Simulation summary

formula, symmetry, system, method, remark, calculated band gap [eV], experiment
silicon carbide, Pnnm, -, DFT (LDA), -, 0.21, "SiC (4H, P63mc): band gap = 3.23 eV (indirect)"
YVO4, Cmcm, -, hybrid DFT (HSE06), -, 4.85, "YVO4 (I41/amd): band gap = 3.7 eV (phosphor host, Eu activated)"
rhombohedral perovskite lanthanum aluminate, -, +1.6% uniaxial strain parallel to [0001], HISS, -, 6.03, "unstrained LaAlO3 (R-3c): band gap = 5.6 eV (single crystal, optical measurement)"
In9Mo2Nb, Fmmm, -, DFT (r2SCAN), -, 0.00, -
InB2N2P, P3m1, -, rVV10, -, 0.00, -
PtIrLa, Imma, -, HSEsol, -, 0.00, -
MoCoMn2O6, R3, -, hybrid DFT (HSE06), doubtful, 0.00, -
L12 AlCu3, -, -, rSCAN, -, 0.00, -
InKTe2, I-4m2, -, DFT (r2SCAN), -, 0.94, -
KAsTe2, R3m, -, hybrid DFT (HSE06), -, 1.13, -
Ta3AlC, Cmcm, on the lattice of Ta3GaC, r2SCAN+SOC, -, 0.00, -
Al3InAs4, P-43m, -, DD-RSH-CAM, -, 2.13, -